formula  space group  system  observed  theory  remark  result
hexagonal SiC (10-10) surface  P6<sub>3</sub>/mmc  d<sub>slab</sub> = 12.4 Å  -  GGA-PBEsol  -  average nearest-neighbor distance ⟨d<sub>NN</sub>⟩ 2.001 Å; slab thickness between the outermost nuclei 11.32 Å; minimum atomic pair distance r<sub>min</sub> 1.959 Å
monoclinic Ti<sub>4</sub>AlSi<sub>3</sub>  Pm  Ga atom occupying a Si lattice site (site 2 of 3), x_Ga = 8.33%  -  r2SCAN meta-GGA  -  unit-cell parameter a 5.073 Å; lattice parameter b 3.656 Å; cell parameter along the c axis 6.630 Å; mean dopant-site bond length (CN = 9) 2.619 Å; volume change per atom 0.662 %
211 MAX phase V<sub>2</sub>AlC (10-10) surface  -  d<sub>slab</sub> = 5.0 Å  -  GGA-PBE  doubtful  N(E) within ~0.2 eV of E<sub>F</sub> 0.676 states/eV per atom
tetragonal KMgBi (100) surface  P4/nmm  d<sub>slab</sub> = 12.2 Å  -  r2SCAN meta-GGA  -  average nearest-neighbor distance ⟨d<sub>NN</sub>⟩ 3.142 Å; slab thickness between the outermost nuclei 9.950 Å; minimum atomic pair distance r<sub>min</sub> 2.819 Å
Al2InGaAs2Sb2  Pmm2  -  -  GGA-PBEsol  -  average distance from Al to its 4 nearest neighbors 2.574 Å
HfSnSSe3  P3m1  neutral S-on-Hf antisite, 24-atom cell, from the pure elements  -  GGA-PBE  doubtful: it includes the strain energy of another functional's geometry  energy of formation 5.5 eV
IrRhAs<sub>2</sub>I<sub>2</sub>  -  2D sheet  -  GGA-PBEsol  -  unit-cell parameter a 3.767 Å; average nearest-neighbor distance ⟨d<sub>NN</sub>⟩ 2.537 Å; geometric thickness (center to center of the outermost atoms) 2.901 Å; average distance from Rh to its 3 nearest neighbors 2.416 Å; average distance from Ir to its 3 nearest neighbors 2.405 Å
TaTeF2  P4/mmm  -  -  rev-vdW-DF2  -  N(E) within ~0.4 eV of E<sub>F</sub> 0.526 states/eV per atom
BaGeO3  P212121  (001) surface, 19.3 Å film  -  r2SCAN meta-GGA  -  theoretical minimum direct energy gap 4.110 eV
L12 Au<sub>3</sub>Ni (111) surface  Pm-3m  d<sub>slab</sub> = 6.9 Å  -  GGA-PBE  doubtful  N(E) within ~0.2 eV of E<sub>F</sub> 0.699 states/eV per atom
PdAu<sub>2</sub>  -  thin (001)-oriented layer, t ≈ 12 Å, outermost Au atoms replaced with Ag  -  LDA+SOC  -  N(E) within ~0.2 eV of E<sub>F</sub> 0.422 states/eV per atom
orthorhombic Cd<sub>2</sub>SeTe (100) surface  Pmn2<sub>1</sub>  d<sub>slab</sub> = 8.9 Å  -  r2SCAN meta-GGA  -  average nearest-neighbor distance ⟨d<sub>NN</sub>⟩ 2.659 Å; slab thickness between the outermost nuclei 7.480 Å; minimum atomic pair distance r<sub>min</sub> 2.584 Å
monoclinic MnNiP<sub>2</sub>S<sub>6</sub>  C2  2D sheet, 2 monolayers  -  rev-vdW-DF2  -  average nearest-neighbor distance ⟨d<sub>NN</sub>⟩ 2.142 Å; geometric thickness (center to center of the outermost atoms) 9.552 Å; mean interlayer d-spacing 6.379 Å
orthorhombic KYCdAs<sub>2</sub>  Cmc2<sub>1</sub>  -  -  GGA-PBEsol  -  ρ 4.970 g/cm^3; average nearest-neighbor distance ⟨d<sub>NN</sub>⟩ 2.849 Å; unit-cell parameter a 4.124 Å; lattice parameter b 15.02 Å; cell parameter along the c axis 8.417 Å; average distance from K to its 17 nearest neighbors 3.734 Å
Cu3Au-type Ag<sub>3</sub>Au (111) surface  -  d<sub>slab</sub> = 4.8 Å  -  PW91  doubtful  N(E) within ~0.2 eV of E<sub>F</sub> 0.262 states/eV per atom
rock salt ZnO (001) surface  -  d<sub>slab</sub> = 14.9 Å  bulk ZnO (wurtzite, P63mc): band gap 3.4 eV (300 K)  HSE06@PBE  -  theoretical minimum direct energy gap 3.793 eV
orthorhombic Hf<sub>3</sub>CN<sub>2</sub> (010) surface  Immm  d<sub>slab</sub> = 6.9 Å  -  GGA-PBE  -  surface energy σ 1.6 J/m2
monoclinic Ru<sub>3</sub>Ga<sub>4</sub> (001) surface  C2/m  d<sub>slab</sub> = 14.3 Å  -  GGA-PBEsol  -  N(E) within ~0.2 eV of E<sub>F</sub> 0.817 states/eV per atom
perovskite KMgH<sub>3</sub>  -  neutral missing Mg atom, cell size N<sub>atoms</sub> = 40  -  GGA-PBEsol  doubtful: the moment doesn't fit the electron count, so bands are partly filled on this k-mesh  net magnetic moment of the simulation cell (spin only) 0.889 μB; largest atomic spin magnetic moment 0.064 μB
rhombohedral GeBi<sub>2</sub>Te<sub>4</sub>  R-3m  neutral Ge antisite on the Te site (3-fold site), 28 atoms per supercell, pure elements as reference  -  PET-MAD-S 1.6 (machine-learned potential)  doubtful: it includes the strain energy of another functional's geometry  energy of formation 1.5 eV
tetragonal Fe<sub>2</sub>Co<sub>3</sub>Ga  P4/mmm  -  -  GGA-PBEsol  -  unit-cell parameter a 2.837 Å; cell parameter along the c axis 8.429 Å; ρ 8.768 g/cm^3; average nearest-neighbor distance ⟨d<sub>NN</sub>⟩ 2.434 Å; minimum atomic pair distance r<sub>min</sub> 2.419 Å
NbWMo  P3m1  (11-20) surface, 11.2 Å film  -  GGA-PBEsol  -  average nearest-neighbor distance ⟨d<sub>NN</sub>⟩ 2.683 Å; slab thickness between the outermost nuclei 9.050 Å; minimum atomic pair distance r<sub>min</sub> 2.642 Å
KLaTiO4  P4/nmm  -  band gap 4.09 eV (powder)  HSE06 hybrid DFT  -  theoretical electronic band gap 4.0 eV
Ni2InSn  Fm-3m  -  -  WC  -  theoretical electronic band gap 0.0 eV
rhombohedral Al<sub>2</sub>PAs (11-20) surface  R3m  d<sub>slab</sub> = 9.9 Å  -  DFT-LDA  doubtful: it includes the strain energy of another functional's geometry  surface energy σ 1.0 J/m2
PtSn4  Ccce  (001) surface, 9.8 Å film  -  GGA-PBE  -  surface energy σ 0.6 J/m2
hexagonal MgRh<sub>6</sub>P<sub>4</sub>  P-6m2  -  -  GGA-PBEsol  -  N(E) within ~0.4 eV of E<sub>F</sub> 0.438 states/eV per atom
GeSiN2O  Cm  neutral Ge vacancy, 30-atom cell, from the pure elements  -  RPBE  doubtful: it includes the strain energy of another functional's geometry  energy of formation 8.5 eV
anatase-type ZrO<sub>2</sub>  I4<sub>1</sub>/amd  -  ZrO2 (phase not stated): band gap 5.8 eV (gate oxide)  HSE06 hybrid DFT  -  theoretical electronic band gap 5.5 eV
monoclinic Si<sub>4</sub>CSn<sub>3</sub>  Pm  -  -  AM05  -  average volume per atom 23 Å3/atom
CsRb3H4  Pm-3m  neutral H vacancy (next to 2 Cs and 4 Rb), 32-atom cell  -  PBE+D3(BJ)  -  net magnetic moment of the simulation cell (spin only) 1 μB; largest atomic spin magnetic moment 0.120 μB
rhombohedral In<sub>2</sub>Ga<sub>2</sub>AlAs<sub>5</sub>  R3m  -  -  PET-OMat-S (machine-learned potential)  -  ΔH<sub>f</sub> -0.3 eV per atom